Task: estimate the rigid-ion Morse (force field) result for SnGe3O8 (Immm) (+1.2% uniaxial strain along [010]).
Answer: volume 10.1 Å³/atom

Task: estimate the PBE+D3(BJ) result for monoclinic Br4CaCd (P2/m).
Answer: lowest optical phonon at the zone centre (negative if imaginary) 48.20 cm⁻¹, mean electronic relative permittivity 3.692 and long-wavelength refractive index (mean over directions) 1.921

Task: estimate the HSE06@PBE result for orthorhombic PbTe (Cmcm).
Answer: calculated smallest direct gap 1.324 eV
Experiment gives PbTe (rocksalt, Fm-3m) a smallest direct gap of 0.32 eV (300 K, direct).

Task: estimate the SCAN result for trigonal Cu2InO4Sc (P312) (remark: doubtful: it includes the strain energy of another functional's geometry).
Answer: formation energy -1.98 eV/atom

Task: estimate the PET-MAD-S 1.6 (machine-learned potential) result for Ga2BAsSb2 (P3m1).
Answer: lowest optical phonon at the zone centre (negative if imaginary) 48.98 cm⁻¹

Q: What does LDA give for tetragonal HfSSi (P4/nmm)?
A: The formation energy is -1.44 eV/atom.

Q: What does PBE give for a two-dimensional crystal of PSeTa4?
A: The mean distance to the nearest neighbour is 2.675 Å, the height between the outermost atoms is 7.128 Å, the lattice constant a is 3.366 Å and the mean distance from the P site to its 5 nearest neighbours is 2.588 Å.

Q: What does PET-OMAD-S+D3(BJ) (machine-learned potential) give for Cd2STe (P3m1) (+0.5% uniaxial strain along [11-20])?
A: The volume is 28.3 Å³/atom.

Task: estimate the r2SCAN result for hexagonal ordered W0.25Mo0.75C (P6_3/mmc) (-2.4% biaxial strain in the (0001) plane).
Answer: strain normal to the (0001) plane 1.323 %

Q: What does PBE give for La3CoBr3 (Pm-3m)?
A: The formation energy is -1.20 eV/atom.

Q: What does PBE give for hcp Hf (P63/mmc)?
A: The density is 13.20 g/cm³, the mean distance to the nearest neighbour is 3.132 Å, the lattice constant a is 3.202 Å, the lattice constant c is 5.056 Å and the mean distance from the Hf site to its 12 nearest neighbours is 3.167 Å.
In the lab, it shows a density of 13.09 g/cm³ (alpha, hcp) and a = 3.195, c = 5.051 Å (α, hcp).

Q: What does r2SCAN give for trigonal Fe2Ge2O8Sr (P-3)?
A: The largest spin moment on one atom is 4.050 μB.

Q: What does r2SCAN give for monoclinic ordered Si1.5Ge0.5C (Cc) (+1.2% biaxial strain in the (001) plane)?
A: The volume is 13.5 Å³/atom.

Q: What does PBEsol give for cubic NaSn3 (Pm-3m) (on the lattice of NaPb3) (remark: doubtful)?
A: The mean Fermi velocity is 6.448 10⁵ m/s.

Task: estimate the PET-OMat-S (machine-learned potential) result for monoclinic C4Ta2TiV (P2/m).
Answer: formation energy -0.67 eV/atom

Task: estimate the PBE+D3(BJ) result for BiPO4 (P21/c) (on the lattice of BiAsO4).
Answer: calculated smallest direct gap 3.617 eV

Q: What does PBEsol give for monoclinic ordered PtGe0.5Si0.5 (P2_1/m) (on the lattice of Ni2GeSi)?
A: The density of states within about 0.2 eV of the Fermi level is 0.203 states/eV per atom.

Task: estimate the PBEsol result for Ge3N4 (I-43d) (+1.5% biaxial strain in the (111) plane).
Answer: lattice constant a 6.861 Å, density 5.635 g/cm³, mean distance to the nearest neighbour 1.855 Å, shortest distance from N to its first shell of neighbours 1.853 Å, longest distance from N to its first shell of neighbours 1.866 Å and strain normal to the (111) plane -0.665 %
As measured, unstrained Ge3N4 (rhombohedral, R-3) has a density of 5.25 g/cm³ (pycnometry).

Q: What does rSCAN give for orthorhombic Ca2IrO4 (Cmce)?
A: The density of states within about 0.4 eV of the Fermi level is 0.483 states/eV per atom.

Q: What does Stillinger-Weber (force field) give for zinc blende SZn (F-43m) (+1.2% biaxial strain in the (001) plane)?
A: The volume is 19.9 Å³/atom.
In the lab, unstrained SZn (F-43m) shows a volume of 19.84 Å³/atom (diffraction).

Q: What does PBE give for ReO3-type MoO3 (Pm-3m) (remark: doubtful)?
A: The volume is 13.9 Å³/atom.
Experimentally, MoO3 (Pnma) has a volume of 12.69 Å³/atom (diffraction).

Q: What does rigid-ion Morse (force field) give for rhombohedral O3Sc2 (R3m) (-0.5% uniaxial strain along [1-100])?
A: The volume is 12.6 Å³/atom.
In experiments on unstrained O3Sc2 (Ia-3), the volume is 11.89 Å³/atom (296 K, diffraction).

Q: What does PBE+D3 give for orthorhombic ordered Na0.75Rb0.25F (Imma) (Imma order with 50% unlike pairs)?
A: The energy relative to the Cmmm order is 67.66 meV/atom.

Q: What does r2SCAN give for monoclinic ordered Al0.5In0.5N (Cm) (+0.75% biaxial strain in the (001) plane)?
A: The static dielectric constant is 10.3.

Q: What does PBE give for cubic AuCoInPd (F-43m) (at 4 GPa)?
A: The calculated band gap is 0.00 eV.

Task: estimate the PBE+D3(BJ) result for trigonal S (P3_221) (at 4.5 GPa) (remark: without LO-TO splitting).
Answer: highest zone-center phonon frequency 424 cm-1
Measurements on S (orthorhombic S8, Fddd) at ambient pressure find a highest zone-centre phonon of 470 cm⁻¹ (powder, Raman).

Task: estimate the PBE result for tetragonal CrMnOsZr (I-4m2).
Answer: net magnetic moment 0.00 μB/atom

Q: What does PBE+U give for orthorhombic Ag2Eu3Pd4Sb5 (Pmmn)?
A: The formation energy is -0.67 eV/atom.

Task: estimate the PET-OMat-S (machine-learned potential) result for trigonal CoMnNi2 (P3m1).
Answer: formation energy 0.03 eV/atom

Task: estimate the LAK result for Ti3Hf2C2N3 (I4/mmm).
Answer: volume 11.0 Å³/atom

Q: What does r2SCAN give for a two-dimensional crystal of ordered In0.5Ga0.5Se (+1.5% biaxial strain in its plane) (remark: doubtful)?
A: The ionization energy is 6.17 eV.

Q: What does PBE give for hexagonal AuRb5Se3 (P-62m)?
A: The formation energy is -0.84 eV/atom.